Calculated properties

formula, symmetry, system, functional, remark, result, experiment
vacancy-ordered double perovskite K2PtBr6, Fm-3m, lattice fixed to that of K2PtCl6, PBE, doubtful, average high-frequency dielectric constant 4.945, -
TlNa2AgO2, I4mm, -, PBEsol, doubtful, average high-frequency dielectric constant 7.219; direction-averaged n(0) 2.687, -
rock-salt PbTe, -, "ε_[001] = +2%, uniaxial", PBE, doubtful, average high-frequency dielectric constant 25.74; direction-averaged n(0) 5.073, "unstrained PbTe (Fm-3m): electronic permittivity = 33 (approximate value), refractive index = 5.5 (infrared)"
antifluorite K2Se, -, -, PBE, -, average high-frequency dielectric constant 3.304, -
InGa2ScN4, P3m1, +1% uniaxial strain along [0001], BLYP, doubtful, average high-frequency dielectric constant 6.544, -
ordered In0.75Ga0.25Se0.5S0.5, P3m1, -, PBE+D3(BJ), doubtful, average high-frequency dielectric constant 7.840; direction-averaged n(0) 2.800, -
ordered AlP0.5As0.25Sb0.25, Pmm2, at p = 3 GPa, PBE, doubtful, average high-frequency dielectric constant 9.478; direction-averaged n(0) 3.079, -
cubic BaZrO3, -, -, PBEsol, -, average high-frequency dielectric constant 4.938, electronic permittivity = 4
rock-salt KF, -, "ε_[111] = +0.5%, uniaxial", PBEsol, -, average high-frequency dielectric constant 2.018; direction-averaged n(0) 1.421; birefringence Δn (n_e − n_o) 0.000, "unstrained KF (Fm-3m): electronic permittivity = 1.8 (from n squared); unstrained KF (cubic, Fm-3m): refractive index = 1.362 (single crystal, at 589 nm, 298 K)"
zinc-blende CdS, F-43m, "+3% biaxial strain in the (111) plane, other dimensions held", PBE, doubtful, average high-frequency dielectric constant 6.611; direction-averaged n(0) 2.571, "unstrained CdS (hawleyite, F-43m): refractive index = 2.5 (at 589 nm); unstrained CdS (zincblende, F-43m): electronic permittivity = 5.27"
Rb2HfF6, P-3m1, -, PBE, -, average high-frequency dielectric constant 2.119; direction-averaged n(0) 1.456; birefringence Δn (n_e − n_o) -0.015; lowest zone-centre optic mode frequency (negative when imaginary) -32.87 cm-1, -
thenardite (Na2SO4), Fddd, -, PBE, -, average high-frequency dielectric constant 2.258; direction-averaged n(0) 1.503, "refractive index = 1.477 (thenardite, at 589 nm)"
ordered Cd0.25Hg0.25Zn0.5S, P3m1, -2% biaxial strain parallel to (0001), PBE, doubtful, average high-frequency dielectric constant 7.279; direction-averaged n(0) 2.698, -
zinc-blende BN, -, at p = 1.5 GPa, r2SCAN, -, average high-frequency dielectric constant 4.450; direction-averaged n(0) 2.110; birefringence Δn (n_e − n_o) 0.000, "BN (F-43m) at ambient pressure: electronic permittivity = 4.5; BN (cubic, F-43m) at ambient pressure: refractive index = 2.12; BN (hexagonal layered (hBN), P63/mmc) at ambient pressure: size of the birefringence = 0.9 (single crystal, at 250 nm, optically negative, imaging spectroscopic ellipsometry)"
BiScO3, Pm-3m, at p = 5 GPa, PBEsol, doubtful, average high-frequency dielectric constant 10.71; direction-averaged n(0) 3.272, -
ZrSiC2, P6_3mc, -, r2SCAN+D3(BJ), doubtful, average high-frequency dielectric constant 12.27; direction-averaged n(0) 3.503, -
cubic diamond (C), -, at p = 2 GPa, PBEsol, -, average high-frequency dielectric constant 5.790; direction-averaged n(0) 2.406; birefringence Δn (n_e − n_o) 0.000, "C (diamond, Fd-3m) at ambient pressure: electronic permittivity = 5.7 (square of refractive index), refractive index = 2.418 (at 589 nm, mean value); C (graphite, P63/mmc) at ambient pressure: size of the birefringence = 0.5 (single crystal)"
ordered In0.5Al0.5N, P3m1, at p = 5 GPa, PBEsol, doubtful, average high-frequency dielectric constant 6.220; direction-averaged n(0) 2.494, -
ordered AlSb0.25As0.75, P-43m, -, PBEsol, doubtful, average high-frequency dielectric constant 10.69; direction-averaged n(0) 3.269, -
zinc-blende AgBr, -, "+1.5% biaxial strain parallel to (001), zero out-of-plane strain", PBE, doubtful, average high-frequency dielectric constant 4.318; direction-averaged n(0) 2.078, "unstrained AgBr (Fm-3m): refractive index = 2.2 (infrared); unstrained AgBr (NaCl type, Fm-3m): electronic permittivity = 4.62"
rock-salt MgS, Fm-3m, "+2.25% biaxial strain parallel to (111), zero out-of-plane strain", PBEsol, -, average high-frequency dielectric constant 5.490; direction-averaged n(0) 2.343; birefringence Δn (n_e − n_o) -0.009, "unstrained MgS (Fm-3m): refractive index = 2.271 (at 589 nm, 298 K); unstrained MgS (rock salt, Fm-3m): electronic permittivity = 5.1"
Li3N, P6/mmm, "+3% biaxial strain parallel to (10-10), zero out-of-plane strain", PBE, doubtful, average high-frequency dielectric constant 5.950, -
B3 ZnO, -, -, PBEsol, doubtful, average high-frequency dielectric constant 6.654; direction-averaged n(0) 2.580, "ZnO (P63mc): refractive index = 2.1 (at 525 nm, approximate, for 500-550 nm); ZnO (wurtzite, P63mc): electronic permittivity = 3.75"
Al5InSb6, P31m, -, PBEsol, doubtful, average high-frequency dielectric constant 12.25; direction-averaged n(0) 3.501, -
ordered Sc0.5In0.5N, P-3m1, "ε_[0001] = -1.2%, uniaxial", PBE, doubtful, average high-frequency dielectric constant 10.19; direction-averaged n(0) 3.192, -
ordered Sc0.5Al0.5N, P3m1, -, PBEsol, -, average high-frequency dielectric constant 5.945, -
In2Te5, I4/m, -, PBEsol, doubtful, average high-frequency dielectric constant 16.22; direction-averaged n(0) 4.028, -
YTlBr4, Cmmm, -, PBEsol, -, average high-frequency dielectric constant 3.857, -
ordered AlP0.25As0.75, Pmm2, +3% biaxial strain parallel to (001), PBEsol, doubtful, average high-frequency dielectric constant 9.501; direction-averaged n(0) 3.082, -
Mg3HgO4, Cmmm, -, PBE, doubtful, average high-frequency dielectric constant 4.753, -
GaP, R-3m, at p = 4 GPa, LDA, doubtful, average high-frequency dielectric constant 12.22; direction-averaged n(0) 3.496, "GaP (F-43m) at ambient pressure: electronic permittivity = 9.11 (300 K), refractive index = 3.32"
Al3AsSb2, I-4m2, -, PBEsol, doubtful, average high-frequency dielectric constant 11.63, -